DFT results

Within HSE06 with independent particles, AgCuHgSiS4 (space group I-4) is found to have an ion-clamped IPA dielectric constant computed on HSE06 bands of 6.38 and a HSE06 absorption coefficient at 248 nm of 49.90 per μm.

Within r2SCAN+rVV10, orthorhombic AgTe5 (space group Cmcm) is found to have a magnetic moment of 0.00 μ_B/atom.

A (001) slab of orthorhombic ScPtAl (space group Pnma) was studied in DFT-r2SCAN, where its E_surf equals 1.72 J/m².

tetragonal TiTaMo (space group P4/nmm) was studied in DFT-r2SCAN, where its mass density equals 10.67 g/cc, its energy relative to competing phases equals 37 meV per atom, its cohesion energy equals 6.19 eV atom⁻¹ and its DOS at the Fermi level equals 1.01 per eV per atom.

Within r2SCAN+rVV10, tetragonal Al2GeTe (space group I-42d) is found to have a largest eigenvalue of κ_lat (r2SCAN, phonon BTE, T = 300 K) of 24.13 W m⁻¹ K⁻¹.

Measurements on KNO2 (Cm) find a volume of 18.41 Å³/atom (diffraction). monoclinic KNO2 (space group P2_1/c) was studied in DFT-r2SCAN, where its mean atomic volume equals 17.6 Å³ per atom.

tetragonal BaZrN2 (space group P4/nmm) was studied in DFT-r2SCAN, where its mass density equals 5.83 g/cc, its energy relative to competing phases equals -136 meV per atom and its cohesion energy equals 5.86 eV atom⁻¹.

Within DFT-r2SCAN, tetragonal HfGeO4 (space group I4_1/amd) is found to have a mass density of 7.52 g/cc, an energy relative to competing phases of 20 meV per atom and a cohesion energy of 6.41 eV atom⁻¹.

orthorhombic MnFe14Ge (space group Cmmm) was studied in DFT-r2SCAN, where its maximum local magnetic moment equals 3.08 Bohr magnetons, its J_s equals 2.41 T, its modulus of the electron spin polarization P(E_F) equals 48 % and its magnetic energy difference ΔE = E_other − E_FM (lowest-energy other order) equals 15 meV per magnetic atom.

tetragonal Ba2HfTiO6 (space group P4mm) was studied in HSE06, of the electrons alone, at long wavelengths, where its double refraction equals 0.051 and its index of refraction equals 2.106.

Within DFT-r2SCAN, pseudocubic Si3P4 (space group P-43m) is found to have a computed bandgap energy of 0.61 eV.

A (100) slab of tetragonal DyPt2Si2 (space group P4/nmm) was studied in DFT-r2SCAN, where its E_surf equals 1.41 J/m².

tetragonal MgAu2GeSe4 (space group I-4) was studied in DFT-HSE06, where its computed minimum direct energy gap equals 0.51 eV.

tetragonal BeCdSi2Sb4 (space group I-4) was studied in DFT-HSE06, where its computed minimum direct energy gap equals 1.22 eV.

Within DFT-HSE06, AgCd2AlS4 (space group Pmn21) is found to have a computed bandgap energy of 2.62 eV.

orthorhombic MnScGaS4 (space group Imma) was studied in DFT-HSE06, where its computed bandgap energy equals 0.66 eV.